DFT results

Sr3Mg3FeBi4 (P63mc) was studied in GGA-PBE, where its atomic volume equals 31.6 Å3/atom.

Within GGA-PBE, ordered Ge₁.₅Si₁.₅N₄ (Imm2) (+0.75% [100] uniaxial strain) is found to have an atomic volume of 9.4 Å3/atom.

PTaO4 (Cmmm) was studied in MACE-MPA-0+D3(BJ) (machine-learned potential), where its atomic volume equals 10.0 Å3/atom.

AlGa₂InP₄ (Cm) (biaxially strained by +1% in the (010) plane) was studied in GFN1-xTB (tight binding), where its atomic volume equals 23.2 Å3/atom.

C₂HfN₃Zr₄ (R-3m) (+1.2% [0001] uniaxial strain) was studied in GGA-PBE, where its atomic volume equals 12.5 Å3/atom.

ordered In₀.₁₂₅Ga₀.₈₇₅S (P3m1) was studied in SevenNet-0+D3(BJ) (machine-learned potential), where its atomic volume equals 21.9 Å3/atom.

Ag₂Mg₃P₂S (P4/mmm) was studied in AM05, where its atomic volume equals 17.9 Å3/atom.

Within PET-OMat-S (machine-learned potential), Li₃FeN₂ (lithium iron nitride) (Ibam) is found to have an atomic volume of 9.1 Å3/atom.

Within GFN1-xTB (tight binding), GeSiSn (P3m1) (-3% [11-20] uniaxial strain) is found to have an atomic volume of 25.9 Å3/atom.

Within GGA-PBEsol, NiSc2SnO6 (P-6m2) is found to have an atomic volume of 11.6 Å3/atom.

ordered Al₀.₂₅Ga₀.₇₅P (P-43m) was studied in GGA-PBE, where its atomic volume equals 21.0 Å3/atom.

NiPd₂RuSi₄ (Pm) (+2.4% [100] uniaxial strain) was studied in GGA-PBE, where its atomic volume equals 14.1 Å3/atom.

anatase titanium dioxide (I4₁/amd) (+1% [001] uniaxial strain) was studied in PET-OMAD-S (machine-learned potential), where its atomic volume equals 11.3 Å3/atom. Measurements on unstrained TiO2 (I41/amd) find a volume of 11.37 Å³/atom (298 K, diffraction).

Within PET-OMat-S (machine-learned potential), pyrochlore lanthanum dititanate is found to have an atomic volume of 13.1 Å3/atom. Experimentally, La2Ti2O7 (P21) has a volume of 12.65 Å³/atom (diffraction).

Within GGA-PBEsol, Co₆Ge₃Si₃Zr (P-6m2) (at a pressure of 6 GPa) is found to have an atomic volume of 11.9 Å3/atom.

Al₂Si (P-3m1) was studied in GGA-PBEsol, where its atomic volume equals 15.5 Å3/atom.

W₂Zr (Fd-3m) was studied in EAM (force field), where its atomic volume equals 18.5 Å3/atom. Experiment gives it a volume of 18.36 Å³/atom (diffraction).

Within r²SCAN+rVV10, Bi₂Cd (I4/mmm) is found to have an atomic volume of 28.2 Å3/atom.

cubic BaZrO3 (Pm-3m) was studied in SevenNet-l3i5 (machine-learned potential), where its atomic volume equals 15.4 Å3/atom. When BaZrO3 (Pm-3m) is measured, the volume is 14.73 Å³/atom (diffraction).

GeO₈SnZr₂ (Pmm2) was studied in GGA-PBEsol, where its atomic volume equals 10.9 Å3/atom.

CdNiTe2 (R-3m) was studied in vdW-DF, where its atomic volume equals 25.8 Å3/atom.

CHfN₂W₂ (I4/mmm) was studied in GGA-PBE, where its atomic volume equals 11.0 Å3/atom.

BaHfO₆Sc₂ (R32) was studied in GGA-PBE, where its atomic volume equals 13.6 Å3/atom.

Within r²SCAN, BaGe (barium monogermanide) (Cmcm) is found to have an atomic volume of 33.5 Å3/atom. As measured, it has a volume of 32.45 Å³/atom (diffraction).

Ba₄O₁₅Sn₅Sr (P4/mmm) was studied in r²SCAN, where its atomic volume equals 14.0 Å3/atom.

Within PET-OMat-S (machine-learned potential), Al₃BN₄ (P-43m) (biaxially strained by +1.2% in the (001) plane) is found to have an atomic volume of 9.5 Å3/atom.

Within GGA-PBEsol, CdHgSeTe (P3m1) (-1% [0001] uniaxial strain) is found to have an atomic volume of 31.3 Å3/atom.

Within GGA-PBEsol, Pb₄S₂SeTe (Cmmm) is found to have an atomic volume of 28.2 Å3/atom.

ordered Ti₀.₅Zr₀.₅N (P4/mmm) (at a pressure of 4 GPa) was studied in GGA-PBE, where its atomic volume equals 10.9 Å3/atom.

CoPd (P-6m2) was studied in GGA-PBE, where its atomic volume equals 13.4 Å3/atom.

Within MACE-MPA-0 (machine-learned potential), C₅Hf₂Ti₂W (R3m) (+2.25% [1-100] uniaxial strain) is found to have an atomic volume of 11.3 Å3/atom.

Fe (iron) (I4/mmm) was studied in EAM (force field) (remark: doubtful), where its atomic volume equals 11.9 Å3/atom. Experiment gives Fe (Im-3m) a volume of 11.76 Å³/atom (298 K, diffraction).